{"formula": "LiAg2Al", "sg": "Fm-3m", "xc": "DFT-PBEsol", "second-order elastic constant C44 [GPa]": 63.53, "VRH Poisson's ratio": 0.310, "longitudinal sound velocity vl (polycrystalline) [km s⁻¹]": 4.466, "polycrystalline shear wave velocity [km s⁻¹]": 2.344, "Debye temperature (elastic) [K]": 315.3}
{"formula": "trigonal Al6P2NAs3", "sg": "No. 157", "xc": "MACE-MPA-0 (machine-learned potential)", "second-order elastic constant C44 [GPa]": 32.33, "VRH Poisson's ratio": 0.328, "empirically estimated Vickers hardness [GPa]": 5.082, "longitudinal sound velocity vl (polycrystalline) [km s⁻¹]": 6.352, "polycrystalline shear wave velocity [km s⁻¹]": 3.216, "Debye temperature (elastic) [K]": 397.6}
{"formula": "copper", "xc": "r²SCAN+rVV10", "second-order elastic constant C44 [GPa]": 97.10, "VRH Poisson's ratio": 0.342, "longitudinal sound velocity vl (polycrystalline) [km s⁻¹]": 5.199, "polycrystalline shear wave velocity [km s⁻¹]": 2.546, "Debye temperature (elastic) [K]": 379.6, "lab value": "C44 = 75.7 GPa (fcc), Poisson's ratio = 0.33 (fcc, polycrystal), longitudinal speed of sound = 4.7 km/s (polycrystal, 293 K), transverse speed of sound = 2243 m/s, or 2.243 km/s (polycrystal, unstressed, polarised parallel to later stress axis, EMAR), Debye temperature = 315 K (3-layer polytype, calorimetric, fitted where Cm = half of 3R)"}
{"formula": "tetragonal Ti2CN", "sg": "No. 123", "case": "in the unit cell of Zr2CN", "xc": "SevenNet-0 (machine-learned potential)", "second-order elastic constant C44 [GPa]": 90.35, "VRH Poisson's ratio": 0.201, "longitudinal sound velocity vl (polycrystalline) [km s⁻¹]": 6.587, "polycrystalline shear wave velocity [km s⁻¹]": 4.030, "Debye temperature (elastic) [K]": 566.9, "lab value": "unstrained Ti2CN (alloy, Fm-3m): Poisson's ratio = 0.17 (sound velocity)"}